DFT results

| compound | symmetry | theory | result | measured |
|---|---|---|---|---|
| lithium tetrahydridoborate | Pnma, no. 62 | r2SCAN+D3 | volume 8.1 Å³ per atom | - |
| cubic Laves phase TmPt2 | - | BLYP | volume 19.6 Å³ per atom | volume = 17.97 Å³/atom (diffraction) |
| rocksalt caesium fluoride | Fm-3m, no. 225 | r2SCAN0 | isotropic shear modulus 11.0 GPa; isotropic Young's modulus 29.1 GPa; isotropic Poisson's ratio 0.320; elastic constant C11 52.8 GPa; elastic constant C12 14.0 GPa; elastic constant C13 14.0 GPa | shear modulus = 9.61 GPa (NaCl structure, polycrystal, 298 K, Voigt-Reuss-Hill average of single-crystal constants, from single-crystal elastic constants), Young's modulus = 25.41 GPa (NaCl structure, polycrystal, 298 K, Voigt-Reuss-Hill average of single-crystal constants, from single-crystal elastic constants), Poisson's ratio = 0.318 (Voigt-Reuss-Hill average of Haussühl's measured elastic constants), C11 = 44.06 GPa (NaCl structure, single crystal, 298 K, adiabatic, ultrasonic), C12 = 13.8 GPa (NaCl structure, single crystal, 298 K, adiabatic, ultrasonic) |
| rubidium tetrachlorocuprate(II) | Cmce, no. 64 | r2SCAN+D4 | spin moment of Cu 0.58 μB | - |
| Sm2Mn3Sb4S12 | C2/m, no. 12 | SCAN | volume 22.0 Å³ per atom | volume = 22.05 Å³/atom (293 K, diffraction) |
| rocksalt sodium bromide | - | r²SCAN | lattice constant a 5.953 Å | a = 5.94 Å (NaCl structure, x-ray diffraction) |
| α-Fe2O3 | R-3c | PBEsol, at 300 K with vibrations, on the crystal relaxed again in that | volume 9.7 Å³ per atom | volume = 10.06 Å³/atom (diffraction) |
| wurtzite ZnO | P63mc | r²SCAN | elastic constant C33 220 GPa; elastic constant C44 38.1 GPa; elastic constant C66 40.8 GPa | C33 = 218 GPa (zincite, single crystal, 298 K), C44 = 42.5 GPa (hexagonal (6mm), single crystal), C66 = 44.3 GPa (hexagonal, class 6mm) |